First-principles data

Measurements on TlSbSe2 (Cmmm) find a volume of 28.21 Å³/atom (diffraction).
Task: estimate the r²SCAN+rVV10 result for TlSbSe2 [C2/c].
Answer: volume per atom 29.7 Å³ per atom

Q: What does r2SCAN meta-GGA give for La2NiTe6 [Amm2]?
A: The bulk modulus B is 57 GPa.